Cs2CaMnBr6 (cesium calcium manganese bromide) [#164] | PBEsol+DMFT | calculated band gap Eg: 4.54 eV
ordered ZnSe0.4Te0.6 [#160] | Stillinger-Weber (force field) | B0: 70 GPa
Ni-Ag compound NiAg3 [#139] | r²SCAN | room-temperature resistivity: 3.3 μΩ·cm
In2Ga2PAs3 [R3m], +3% biaxial strain in the (10-10) plane, other dimensions held | Hartree-Fock | elastic strain energy: 26.06 meV/atom | average in-plane stress (tensile positive): 4.933 GPa
GaVO4 [Fd-3m] | HSE | calculated lowest direct bandgap: 4.930 eV | direction-averaged hole mass mh (harmonic mean): 1.785 m₀ | VRH shear modulus G: 51.46 GPa | aggregate Young's modulus Y (VRH): 142.1 GPa | C11: 306.9 GPa | C12: 99.82 GPa
InB3Sb2As2 [#8] | r²SCAN (remark: doubtful: differences from other cells or methods may come from unequal k-meshes, smearings or other settings; without LO-TO splitting) | highest phonon wavenumber at q = 0 (without LO–TO splitting): 624 cm^-1
Cs3TlF4 (cesium thallium fluoride) [#160] | HSE | heat of formation: -2.47 eV/atom
Ca3Cd2Al [P4/mmm] | optB88-vdW (remark: doubtful: it includes the strain energy of another functional's geometry) | heat of formation: -0.39 eV/atom
HfZr2Au3Ag3Zn3 [Imm2] | r²SCAN+D3(BJ)-ATM (remark: doubtful: it includes the strain energy of another functional's geometry) | heat of formation: -0.30 eV/atom
ordered AlP0.75As0.25 [#115] | r²SCAN | lowest Γ-point phonon frequency excluding acoustic modes (imaginary reported as negative): 103.4 cm^-1
Ti-Zn compound TiZn5 [#65] | r²SCAN | lowest Γ-point phonon frequency excluding acoustic modes (imaginary reported as negative): 115.0 cm^-1
Ta-Pt-Al compound TaPtAl [#74] | PET-OMat-S (machine-learned potential) | heat of formation: -0.64 eV/atom
La5YAu4Li2 [I4mm] | HSE | calculated band gap Eg: 0.00 eV
Rb2LiRhF6 [Fm-3m] | B1WC | calculated band gap Eg: 4.02 eV
Sc-Zr-Ru-Fe compound ScZrRuFe [#216], -2.25% biaxial strain in the (001) plane, other dimensions held | HSE | lowest Γ-point phonon frequency excluding acoustic modes (imaginary reported as negative): 212.8 cm^-1
MgLuNS [P4/mmm] | GGA-PBEsol (remark: doubtful) | orientationally averaged refractive index in the long-wavelength limit: 2.996
CoPt5Ni2 [I4/mmm] | PET-OMat-S (machine-learned potential) | heat of formation: -0.07 eV/atom
Re3S3Se2Te [#8] | r²SCAN+D3(BJ) | average bond length from Re to its 6 closest atoms: 2.489 Å
Zr3SeS5 [#146] | GW (G0W0 from r²SCAN) | calculated band gap Eg: 1.77 eV
Hf-W-Cr compound Hf4WCr [#123] | r²SCAN | heat of formation: 0.17 eV/atom
ordered InGaS2.5Se0.5 [#5], -3% uniaxial strain along [100] | HSE | calculated lowest direct bandgap: 1.190 eV | elastic strain energy: 5.318 meV/atom | uniaxial stress σ (positive in tension): -2.837 GPa
ZrRuAg2 [I4/mmm] | SevenNet-l3i5 (machine-learned potential) | volume: 17.8 Å^3/atom
rhombohedral perovskite potassium niobate, -1% biaxial strain in the (0001) plane | r²SCAN | volume: 12.8 Å^3/atom; vs expt.: unstrained KNbO3 (P4mm): volume 12.98 Å³/atom (diffraction)
Mg2ScWO6 (magnesium scandium tungsten oxide) [#12] | GGA-PBEsol | B0: 182 GPa